Calculated properties

At the PBEsol+U level, ZnO (biaxial ε∥ = -2%, (10-10) plane) shows a lowest zone-centre optic mode frequency (negative when imaginary) of 95.34 cm⁻¹.
At the PBEsol+D3(BJ) level, ordered In0.8Al0.2Sb (I-4m2) shows a calculated direct gap Eg,dir of 0.180 eV.
According to LDA, 8H-SiC (-1.5% uniaxial deformation along [1-100]) has a V/N of 10.1 Å³/atom. Measurements on unstrained SiC (8-layer polytype, P63mc) find a volume of 10.34 Å³/atom (diffraction).
According to HSE06, RhIrW2 (I4/mmm) has a calculated electronic band gap of 0.00 eV.
According to HSE12, Na2KAs (Fm-3m) has an electron effective mass m* of 0.12 m₀.
At the MACE-MPA-0 (machine-learned potential) level, BiAlZn2O6 (R3) shows a V/N of 11.3 Å³/atom.
At the r2SCAN+rVV10 level, Zr3SnSTe7 (P3m1) (biaxial ε∥ = -3.6%, (0001) plane) (remark: without LO-TO splitting) shows a highest-frequency Γ mode without LO–TO splitting of 291 cm⁻¹.
According to HSE06, MgZr3 (I4/mmm) (-1.5% biaxial strain in the (001) plane) has a V/N of 22.0 Å³/atom.
According to rev-vdW-DF2, BeTe (R-3m) has a lowest zone-centre optic mode frequency (negative when imaginary) of 37.61 cm⁻¹, an average lattice thermal conductivity at 300 K of 17.11 W m-1 K-1, a 300 K lattice thermal conductivity (LTC) transverse to the c axis of 24.65 W m-1 K-1, a lattice thermal conductivity parallel to c (300 K) of 2.019 W m-1 K-1 and an average κL at 300 K (isotopically pure) of 18.42 W m-1 K-1.
According to HSE06, Ag2AsGaO4 (P-3m1) (at the lattice parameters of Ag2InGaO4) has a lowest zone-centre optic mode frequency (negative when imaginary) of -229.7 cm⁻¹.
At the r2SCAN level, TaLaCa2O6 (R-3) (biaxial ε∥ = +1.6%, (0001) plane) shows a strain energy per atom of 6.910 meV atom⁻¹ and an average in-plane stress (σxx + σyy)/2 (tensile > 0) of 4.693 GPa.
At the HSE06 level, Zn5Au (P-62m) (-1.5% equibiaxial strain in (0001), other strain components zero) shows a lowest zone-centre optic mode frequency (negative when imaginary) of 90.59 cm⁻¹.
At the HSE06+D3(BJ) level, ordered SnS1.5Se0.5 (P-1) shows a calculated direct gap Eg,dir of 1.567 eV.
At the PET-OMat-S (machine-learned potential) level, AlCo2Sc (Fm-3m) (at the lattice parameters of ScCo2Sn) shows a lowest zone-centre optic mode frequency (negative when imaginary) of 162.1 cm⁻¹.
According to PBEsol, SnGa2ZnN4 (Pmm2) (remark: without LO-TO splitting) has a highest-frequency Γ mode without LO–TO splitting of 673 cm⁻¹.
At the PBEsol level, In6NP2As3 (P3m1) (biaxial ε∥ = +1%, (0001) plane) shows a V/N of 25.3 Å³/atom.